DFT results

crystal	space group	functional	r2SCAN gap with SOC [eV]	expt.
monoclinic Tl2MoO4 (thallium molybdate)	No. 5	r²SCAN + spin-orbit coupling	3.33	-
triclinic C11H12ClNO3	No. 2	r²SCAN + spin-orbit coupling	2.63	-
rhombohedral copper magnesium tin sulfide (Cu2MgSn3S8)	No. 166	r²SCAN + spin-orbit coupling	0.76	Cu2MgSn3S8 (cubic, Fd-3m): band gap 1.65 eV (powder)
rhombohedral CsAg(BF4)2	No. 148	r²SCAN + spin-orbit coupling	4.32	-
orthorhombic TlUSbO6	No. 74	r²SCAN + spin-orbit coupling	1.71	-
cubic Na2WO4 (sodium tungstate)	No. 227	r²SCAN + spin-orbit coupling	5.67	-
orthorhombic potassium strontium copper chloride (K2SrCuCl5)	No. 36	r²SCAN + spin-orbit coupling	2.67	-
trigonal rubidium potassium magnesium chloride (Rb3KMg2Cl8)	No. 164	r²SCAN + spin-orbit coupling	5.57	-
triclinic SeF	No. 1	r²SCAN + spin-orbit coupling	1.65	-
tetragonal Zn2GeSiN4	No. 82	r²SCAN + spin-orbit coupling	3.00	-
orthorhombic Ba3TeSe2	No. 71	r²SCAN + spin-orbit coupling	1.92	-
orthorhombic barium lanthanum aluminum selenide (Ba2LaAlSe5)	No. 36	r²SCAN + spin-orbit coupling	1.98	-
orthorhombic RbCuZrSe2S	No. 63	r²SCAN + spin-orbit coupling	0.62	-
gamma-palladium(II) chloride	-	r²SCAN + spin-orbit coupling	0.78	-
tetragonal cesium potassium cadmium bromide (CsK2CdBr5)	No. 140	r²SCAN + spin-orbit coupling	3.32	-
α-SnS	Pnma	r²SCAN + spin-orbit coupling	0.47	band gap 1.08 eV (orthorhombic)
C14H12O4S	Cc	r²SCAN + spin-orbit coupling	2.78	-
Na3TaSe2S2	Fmm2	r²SCAN + spin-orbit coupling	2.14	-
orthorhombic CsBa2(N3)5	No. 62	r²SCAN + spin-orbit coupling	4.35	-
monoclinic KBaYSi2O7	No. 14	r²SCAN + spin-orbit coupling	5.49	-
Na2Rh2GeS6	C2/m	r²SCAN + spin-orbit coupling	1.88	-
monoclinic Bi4Ti3O12 (bismuth titanate)	No. 9	r²SCAN + spin-orbit coupling	2.54	Bi4Ti3O12 (phase not stated): band gap 3.1 eV
La3LuBeS7	P63	r²SCAN + spin-orbit coupling	1.73	-
monoclinic Sr2Sn(OH)8	No. 14	r²SCAN + spin-orbit coupling	4.62	-
Ba2GaAlTe5	Cmc21	r²SCAN + spin-orbit coupling	0.67	-
monoclinic mercury phosphide (HgP2)	No. 14	r²SCAN + spin-orbit coupling	0.29	-
tetragonal LaOS	No. 139	r²SCAN + spin-orbit coupling	2.14	LaOS (Cmce): band gap 2.56 eV (powder, diffuse reflectance)
tetragonal K4UO2(PO4)2	No. 137	r²SCAN + spin-orbit coupling	2.28	-
cubic CoSbS (cobalt antimony sulfide)	No. 198	r²SCAN + spin-orbit coupling	0.76	CoSbS (pararammelsbergite type, Pbca): band gap 0.5 eV (thermal gap, from data above 600 K, resistivity vs temperature)
monoclinic Ca(BF4)2 (calcium tetrafluoroborate)	No. 12	r²SCAN + spin-orbit coupling	9.30	-
triclinic Rb2IClF6	No. 1	r²SCAN + spin-orbit coupling	3.51	-
monoclinic C4H8AgNO3S2	No. 14	r²SCAN + spin-orbit coupling	2.91	-